Au2N2C2SO (Pm); r²SCAN+D3(BJ); hole mass (harmonic mean over directions): 0.915 m_e; shear modulus (Hill average): 5.10 GPa; Young's modulus (Hill average): 13.89 GPa; Poisson's ratio (Hill average): 0.362
PtPd (Pmmn); PBEsol+SOC; density of states within about 0.2 eV of the Fermi level: 1.713 states/eV per atom
AlN (F-43m), at 3 GPa; HSE06; lattice constant a: 4.345 Å; density: 3.320 g/cm³; mean distance to the nearest neighbour: 1.881 Å; shortest distance from Al to its first shell of neighbours: 1.881 Å; longest distance from Al to its first shell of neighbours: 1.881 Å; change in volume: -1.359 %; vs measured: AlN (P63mc) at ambient pressure: density 3.25 g/cm³ (ceramic); AlN (zincblende, F-43m) at ambient pressure: a = 4.38 Å (298 K)
Li3PO4 (P-43m); r2SCAN; formation energy: -2.60 eV per atom; vs measured: Li3PO4 (Pmn21): formation enthalpy -2096 kJ/mol (powder, 298.15 K, evaluated thermochemical data)
Gd2Cu2S5 (P42/m); PET-OMat-S (machine-learned potential); volume: 20.6 Å³ per atom
C6F6 (P2_1/c); r²SCAN+D3(BJ); volume: 11.9 Å³ per atom; vs measured: C6F6 (I41/a): volume 12.62 Å³/atom (125 K, diffraction)
Li4UO5 (I4/m); r²SCAN+D4; volume: 9.8 Å³ per atom
Gd2CoAl4Sn2 (I4/mmm); r2SCAN (remark: doubtful: it includes the strain energy of another functional's geometry); formation energy: -0.54 eV per atom
Pt4NiCu3 (P4/mmm), under uniaxial strain of -1.5% in the [100] direction; PBEsol; volume: 13.1 Å³ per atom
Mn2Co3Si (P6_3/mmc); r2SCAN; bulk modulus: 167 GPa
Re3S4Se2 (P3m1); LDA; density of states within about 0.2 eV of the Fermi level: 0.972 states/eV per atom
AlB2-type PuB2 (P6/mmm), +3% uniaxial strain along [0001]; v2-sregTM (remark: not the ground state); theoretical band gap: 0.00 eV